First-principles data

Compound & Symmetry & System & Functional & Remark & Result & observed \\
\hline
Mg$_{2}$Cd$_{2}$TeS$_{3}$ & Pm, #6 & - & HSE06 hybrid DFT & - & computed E$_{gap}$ 1.96 eV & - \\
Rb$_{2}$GeCl$_{5}$Br & I4mm, #107 & - & DFT (PBEsol) & - & volume 27.9 A^3/atom & - \\
Co1 Fe1 Ge4 & Cmmm & - & HSE06 hybrid DFT & - & computed E$_{gap}$ 0.00 eV & - \\
RhPt$_{3}$B$_{4}$ & C222, #21 & - & DFT (PBEsol) & doubtful: it relaxed to a cell whose proportions differ from the given one's by over 8% & volume 13.4 A^3/atom & - \\
TaFeCoSi & F-43m & - & HSE06 hybrid DFT & - & second-order elastic constant C$_{44}$ 133.3 GPa; largest on-site spin moment 1.388 Bohr magnetons; Hill-averaged Poisson ratio 0.300; polycrystalline longitudinal sound velocity 5.916 km s⁻¹; polycrystalline transverse sound velocity 3.164 km s⁻¹; θ$_{D}$ from elastic constants 454.7 K & - \\
B2 ruthenium aluminide & - & -2.4% strain applied along the [001] axis & TASK & - & computed E$_{gap}$ 0.00 eV & unstrained RuAl (Pm-3m): band gap 0 eV (metallic, no gap) \\
Cu$_{2}$ZrBi$_{2}$ & P-3m1, #164 & - & r2SCAN meta-GGA & - & N(E) within ~0.2 eV of E$_{F}$ 0.361 states/eV per atom & - \\
Cu3Au-type PtCu$_{3}$ & - & - & r2SCAN meta-GGA & - & volume 12.5 A^3/atom & - \\
palmierite-type strontium orthovanadate & - & - & r²SCAN+D3(BJ)-ATM & without LO-TO splitting & highest-frequency Γ mode without LO–TO splitting 904 1/cm & - \\
Pd$_{2}$PtIn$_{3}$ & P-3m1, #164 & - & rev-vdW-DF2 & - & volume 18.1 A^3/atom & - \\
Ti6Ga2N & P-3m1 & - & DFT (PBEsol) & without LO-TO splitting & highest-frequency Γ mode without LO–TO splitting 597 1/cm & - \\
HfZr$_{3}$S$_{3}$Se$_{5}$ & P3m1, #156 & - & r²SCAN+D3(BJ) & - & second-order elastic constant C$_{13}$ 8.51 GPa; second-order elastic constant C$_{33}$ 37.35 GPa; second-order elastic constant C$_{44}$ 10.49 GPa; Hill-averaged Poisson ratio 0.219 & - \\